* Bi$_{2}$Se$_{2}$Te, neutral Te-site vacancy (V$_{Te}$) in a sheet, 35-atom cell: rSCAN ionization energy 5.32 eV
* HgZnTe$_{2}$ [P3m1, trigonal], neutral Hg-site vacancy (V$_{Hg}$), 36-atom cell, from the pure elements: PET-OMAD-S (machine-learned potential) formation energy 1.20 eV
* MgGeO$_{2}$(001) [Pnma, orthorhombic], 5.0 Å film: DFT (r2SCAN) mean distance to the nearest neighbour 1.877 Å, distance between the film's outermost nuclei 3.768 Å, shortest distance between two atoms 1.825 Å
* ScGaAl2P4 [P4/mmm], (110) surface, 12.9 Å film: WC work function 4.60 eV
* Nb$_{2}$CN [P3m1, trigonal]: DFT (PBEsol) lattice constant a 3.266 Å, lattice constant c 5.777 Å
* NiAl [C2/m, monoclinic]: r2SCAN+rVV10 density of states within about 0.2 eV of the Fermi level 0.491 states/eV per atom
* 3R-MoSe$_{2}$ [R3m, rhombohedral], isolated sheet, 4 layers: PBE+D3(BJ) electron effective mass 0.65 electron masses
* CsI3 [Pnma], (001) surface, 10.1 Å film: DFT (PBEsol) calculated band gap 1.93 eV; vs experiment: bulk CsI3 (Pnma): band gap 1.79 eV (single crystal)
* 4H-Au(0001), 16.7 Å film: rSCAN work function 5.31 eV; vs experiment: Au (Fm-3m): work function 4.9 eV (value at 0 K)
* LuScGa$_{2}$O$_{6}$ [P$\bar{3}$m1, trigonal]: DFT (PBE) electron effective mass 0.35 electron masses
* WMoTe$_{2}$Se$_{2}$, isolated sheet: vdW-DF-cx calculated band gap 1.40 eV
* BaHg(110) [Pm$\bar{3}$m, cubic], 17.3 Å film: PW91 density of states within about 0.2 eV of the Fermi level 0.832 states/eV per atom
* GeSSe [P3m1, trigonal], isolated sheet, 2 layers: PBEsol+D3(BJ) (remark: doubtful) work function 5.42 eV
* Zn2Sn3O8 [P63mc]: DFT (PBE) formation energy -1.47 eV per atom
* BaSrHf2O6 [Cmmm]: DFT (PBE) density 7.805 g/cm³, mean distance to the nearest neighbour 2.227 Å, lattice constant a 8.284 Å, lattice constant b 8.329 Å, lattice constant c 4.181 Å, mean distance from Sr to its 8 nearest neighbours 2.850 Å
* HfZrCN [P4/mmm, tetragonal], neutral Zr-site vacancy (V$_{Zr}$), 32-atom cell, from the pure elements: optB86b-vdW (remark: doubtful: it includes the strain energy of another functional's geometry) formation energy 6.43 eV
* Y$_{2}$O$_{3}$(0001) [R$\bar{3}$c, rhombohedral], 10.1 Å film: DFT (PBEsol) electron affinity 0.46 eV; vs experiment: Y2O3 (Ia-3): electron affinity 1.84 eV
* Hf3ZrSe8 [P2/m], sheet, 2 layers: PBE+D3(BJ) electron affinity 5.10 eV
* SnSi3S8 [C2]: DFT (PBEsol) electron effective mass 0.56 electron masses
* SnPb3O4 [I4mm]: PBE0@PBE calculated band gap 2.26 eV
* 3R-WS2 [R3m], sheet, 1 layer: r2SCAN+rVV10 electron affinity 3.82 eV
* Pt$_{2}$S$_{2}$SeTe [P3m1, trigonal], neutral antisite Se on the Te sublattice (Se$_{Te}$), 24-atom cell: rev-vdW-DF2 density of states within about 0.4 eV of the Fermi level 0.248 states/eV per atom
* Sn$_{2}$CGe(11$\bar{2}$0) [P3m1, trigonal], 7.9 Å film: SCAN ionization energy 4.61 eV
* Ta$_{3}$B$_{4}$(010) [Immm, orthorhombic], 6.5 Å film: DFT (PBE) work function 4.62 eV
* TiTaRe$_{2}$(110) [Fm$\bar{3}$m, cubic], 4.5 Å film: DFT (PBE) work function 4.57 eV
* cubic perovskite KBiO3 [Pm-3m]: DFT (r2SCAN) highest zone-centre vibration of the computed cell 676.2 cm⁻¹
* Ga$_{2}$AlAs$_{3}$ [P3m1, trigonal], neutral As self-interstitial (As$_{i}$), 24-atom cell: DFT (LDA) (remark: doubtful: the moment doesn't fit the electron count, so bands are partly filled on this k-mesh) calculated gap between filled and empty levels 0.000 eV
* rutile WO$_{2}$(100) [P4$_{2}$/mnm, tetragonal], 10.0 Å film: revPBE density of states within about 0.2 eV of the Fermi level 0.345 states/eV per atom
* Na2SeO4 [Fddd], (010) surface, 7.8 Å film: DFT (r2SCAN) ionization energy 7.29 eV
* Fe3CoPdNi [Amm2]: MACE-MPA-0 (machine-learned potential) bulk modulus 158 GPa
* Y2ScInN4 [R-3m], (11-20) surface, 5.0 Å film: DFT (PBEsol) ionization energy 3.37 eV
* AgCrS$_{2}$ [R3m, rhombohedral], neutral Ag-site vacancy (V$_{Ag}$), under -2% of biaxial strain in the (0001) plane, 28-atom cell: DFT (PBEsol) net spin moment of the cell 20 μB, largest spin moment on one atom 2.509 μB